Simulation summary

| Crystal | Symmetry | Functional | Result | experiment |
|---|---|---|---|---|
| GeZr3O8 | Pmmm | PBEsol | average volume per atom 10 A^3/atom | GeZr3O8 (I-42m): volume 10.91 Å³/atom (diffraction) |
| orthorhombic SnGe2WO8 | Cmm2, orthorhombic | PBEsol | calculated bandgap 0.0 eV | - |